DFT results

Cd<sub>2</sub>HgMgTe<sub>4</sub> [Pmm2] was studied in GGA-PBEsol, where its bulk elastic modulus equals 40 GPa. Within r2SCAN+D3(BJ), TaTiHfNb<sub>3</sub>Si<sub>4</sub> [Pm] is found to have an average volume per atom of 15.7 Å^3/atom. Mo<sub>3</sub>GaC<sub>2</sub> [P6<sub>3</sub>/mmc] was studied in r2SCAN+SOC, where its formation enthalpy equals -0.06 eV/atom. Within GGA-PBEsol, SrCaAsCl [R3m] is found to have a bulk elastic modulus of 33 GPa. TiCo<sub>3</sub>Zn<sub>2</sub> [P4/mmm] was studied in r²SCAN, where its formation enthalpy equals -0.10 eV/atom. Within GGA-PBEsol, Pt<sub>3</sub>AuAl<sub>8</sub> [Pm-3m] (remark: doubtful) is found to have a ΔH<sub>mix</sub> relative to AuAl<sub>2</sub> (Fm-3m) and PtAl<sub>2</sub> (Fm-3m) of -2.620 meV per atom. Ba2Ag3Ga [Pmm2] was studied in MACE-MPA-0 (machine-learned potential), where its lowest q = 0 optical phonon frequency ν<sub>opt</sub> (minus sign if imaginary) equals 54.68 cm^-1. Within HSE, ScCo2Sn [Fm-3m] (at 20 GPa) is found to have a net magnetic moment μ of 0.33 μB per atom. Measurements on ScCo2Sn (Fm-3m) at ambient pressure find a saturation moment per atom of 0.255 μB (at 4.2 or 5 K). CuInGa4Se8 [P-42m] was studied in GGA-PBEsol (remark: doubtful), where its harmonic average of the effective mass of holes over crystal directions equals 0.969 mₑ. Within GGA-PBEsol, Li<sub>2</sub>OsCl<sub>6</sub> [R-3] is found to have a calculated E<sub>gap</sub> of 0.00 eV. Within vdW-DF-cx, CsRb<sub>2</sub>InBr<sub>4</sub> [P2/m] is found to have an average volume per atom of 40.9 Å^3/atom. Within WC, PbSi7C2Ge6 [Imm2] (-0.8% uniaxial strain along [001]) is found to have an electronic density of states near the Fermi level (within about 0.4 eV) of 0.225 states/eV per atom. BaBe<sub>2</sub>As<sub>2</sub> [I4/mmm] was studied in mBEEF, where its formation enthalpy equals -0.74 eV/atom. zinc-blende MgSe [F-43m] was studied in DD-PBE0, where its calculated E<sub>gap</sub> equals 4.02 eV. Experimentally, it has a band gap of 4.05 eV (zinc blende, 300 K). Within GGA-PBEsol, TaVGa [Imma] (biaxially strained by +0.5% in the (100) plane) is found to have an electronic density of states near the Fermi level (within about 0.2 eV) of 0.743 states/eV per atom, an energy difference ΔE with respect to the unstrained lattice of 0.728 meV per atom and an average in-plane stress (tensile positive) of 1.650 GPa. GaSnSe<sub>3</sub> [P-31m] (biaxially strained by -0.75% in the (0001) plane) was studied in rVV10 (remark: without LO-TO splitting), where its highest Γ-point phonon frequency equals 221 cm^-1. Within r²SCAN, AlBP2 [P-4m2] (+1% biaxial strain in the (001) plane, other dimensions held) is found to have a mean NN distance of 2.135 Å, a min. B–1NN distance of 2.073 Å and a longest B–neighbour distance in the first coordination sphere of 2.073 Å. BaHSCl [P6<sub>3</sub>mc] was studied in r²SCAN, where its theoretical density equals 3.240 g cm⁻³, its mean NN distance equals 2.241 Å, its lattice constant a equals 5.222 Å, its c equals 8.933 Å and its average nearest-neighbor distance at the 13-coordinate Cl site equals 3.457 Å. the barium yttrium telluride BaYTe2 [R-3m] was studied in HSE (remark: doubtful: it includes the strain energy of another functional's geometry), where its formation enthalpy equals -1.77 eV/atom. RbReCl6 [R-3] (+0.5% biaxial strain in the (10-10) plane) was studied in r²SCAN (remark: without LO-TO splitting), where its highest Γ-point phonon frequency equals 372 cm^-1. Y<sub>2</sub>Rh<sub>2</sub>Sb [Immm] was studied in r²SCAN, where its electron-phonon coupling constant λ equals 0.372 and its conduction-electron mean free path at 300 K equals 5.969 nm. Hf<sub>2</sub>VIn [P4/mmm] was studied in r²SCAN, where its formation enthalpy equals -0.12 eV/atom. Within GGA-PBEsol, LaPtGe [P63/mmc] is found to have a formation enthalpy of -1.06 eV/atom. CaB2GeO6 [R-3] was studied in DFT-LDA (remark: doubtful: it includes the strain energy of another functional's geometry), where its formation enthalpy equals -2.73 eV/atom. TiHf2S4Se2 [P-3m1] was studied in rVV10, where its lowest q = 0 optical phonon frequency ν<sub>opt</sub> (minus sign if imaginary) equals -51.66 cm^-1. Within HSE06+D3(BJ), 1T-niobium ditelluride [P-3m1] (-1% uniaxial deformation along [1-100]) (remark: without LO-TO splitting) is found to have a highest Γ-point phonon frequency of 284 cm^-1. When unstrained NbTe2 (monoclinic distorted 1T, C2/m) is measured, the highest zone-centre phonon is 254.1 cm⁻¹ (Raman spectroscopy). Within DFT-LDA, K<sub>2</sub>LiP [R3m] is found to have a formation enthalpy of -0.39 eV/atom. Within r²SCAN, TaNbCuNi [P4mm] is found to have an in-plane ρλ product of 12.29 10⁻¹⁶ Ω m² and a ρλ along the c-axis of 27.73 10⁻¹⁶ Ω m². Within PBEsol+SOC, RaN<sub>2</sub> [C2/c] is found to have an electronic density of states near the Fermi level (within about 0.2 eV) of 0.532 states/eV per atom. Within MACE-MPA-0 (machine-learned potential), CuSnAs<sub>2</sub> [I-42d] is found to have an elastic constant C<sub>44</sub> of 26.19 GPa and a Hill-averaged Poisson ratio of 0.349. Within BLYP, InGaPAs [P222<sub>1</sub>] is found to have an average volume per atom of 26.8 Å^3/atom. CaCuGa6 [P4/mmm] was studied in r²SCAN, where its calculated E<sub>gap</sub> equals 0.00 eV.